{"compound": "MoS2", "system": "sheet", "method": "BLYP", "ionization potential [eV]": 5.6}
{"compound": "MgZnSe2", "space_group": "R-3m, #166", "system": "at 1 gigapascals", "method": "SCAN", "calculated minimum vertical band gap [eV]": 1.168}
{"compound": "B2 CoGa", "space_group": "Pm-3m, #221", "expt.": "volume = 11.98 Å³/atom (diffraction)", "method": "DFT-PBEsol", "average volume per atom [A^3/atom]": 12}
{"compound": "BaMg2Pb2", "space_group": "P4/nmm, #129", "system": "biaxial ε_∥ = +0.75%, (001) plane", "method": "TPSS", "remark": "doubtful", "density of states within about 0.2 eV of the Fermi energy [states/eV per atom]": 0.254}
{"compound": "Hf4GaN3", "space_group": "P63/mmc, #194", "method": "DFT-PBEsol", "formation energy from the elements [eV atom⁻¹]": -1.6}
{"compound": "RhCo11", "space_group": "Pmm2, #25", "system": "biaxial ε_∥ = +1.5%, (100) plane", "method": "DFT-PBEsol", "calculated electronic band gap [eV]": 0.0}
{"compound": "Hf2ZrTiO8", "space_group": "P-4m2, #115", "method": "DFT-PBE", "remark": "doubtful: it includes the strain energy of another functional's geometry", "formation energy from the elements [eV atom⁻¹]": -3.2}
{"compound": "NiPt", "space_group": "R-3m, #166", "expt.": "NiPt (P4/mmm): formation enthalpy = -19 kJ/mol (298 K, calorimetry)", "method": "MACE-MPA-0 (machine-learned potential)", "formation energy from the elements [eV atom⁻¹]": -0.1}
{"compound": "HfZr3O8", "space_group": "P-4m2", "system": "+0.75% biaxial strain in the (001) plane", "method": "HSE06@PBE", "calculated electronic band gap [eV]": 6.0}
{"compound": "Ca2MnVO5", "space_group": "Ima2, #46", "method": "DFT-r2SCAN", "largest local magnetic moment (spin contribution) [μ_B]": 3.960}
{"compound": "LuAlO3", "space_group": "I4/mcm, #140", "expt.": "LuAlO3 (perovskite, Pnma): density = 8.34 g/cm³ (single crystal)", "method": "DFT-PBE", "density ρ [g/cm3]": 8.329, "avg. NN distance r_NN [Å]": 1.955, "a-axis lattice constant [Å]": 5.200, "c-axis length [Å]": 7.371, "avg. NN distance at the Lu site (8 neighbors) [Å]": 2.440}
{"compound": "BiTaO4", "space_group": "Cmmm, #65", "expt.": "BiTaO4 (phase not stated): density = 9.149 g/cm³ (from XRD lattice parameters)", "method": "DFT-PBE", "density ρ [g/cm3]": 8.647, "avg. NN distance r_NN [Å]": 2.057, "a-axis lattice constant [Å]": 7.254, "b-axis length [Å]": 7.396, "c-axis length [Å]": 3.250, "avg. NN distance at the Bi site (6 neighbors) [Å]": 2.359}